Computed values

1. TaNb2C3 (P-3m1): DFT (PBE) volume 11.4 Å³/atom
2. In₂AlAs₃ (P-3m1, #164): DFT (r2SCAN) density of states within about 0.2 eV of the Fermi level 0.457 states/eV per atom
3. fcc Ca (Fm-3m): MS2 density of states within about 0.2 eV of the Fermi level 1.018 states/eV per atom, mean Fermi velocity 4.303 10⁵ m/s
4. SbAuPdSn (P3m1, #156): DFT (LDA) density of states within about 0.2 eV of the Fermi level 0.389 states/eV per atom, mean Fermi velocity 8.737 10⁵ m/s
5. LuAuGe (P63mc), +4.5% biaxial strain in the (0001) plane: PET-OMAD-S (machine-learned potential) volume 20.7 Å³/atom; vs measured: unstrained LuAuGe (P63mc): volume = 19.68 Å³/atom (diffraction)
6. Ca₃Pb (Pm-3m, #221): DFT (PBE) (remark: doubtful: the cell and its end members may not have kept one structure) energy of mixing from Ca and Pb in the Fm-3m structure -388.1 meV/atom
7. NbTaW2 (P4/mmm): PET-OMat-S (machine-learned potential) shear modulus (Hill average) 60.74 GPa, Young's modulus (Hill average) 167.5 GPa, elastic constant C11 307.9 GPa, elastic constant C12 204.0 GPa, elastic constant C13 180.5 GPa, elastic constant C33 334.5 GPa
8. Li3Sb (Fm-3m), +1% uniaxial strain along [111]: DFT (LDA) energy relative to the unstrained cell 0.463 meV/atom, uniaxial stress, positive in tension 1.055 GPa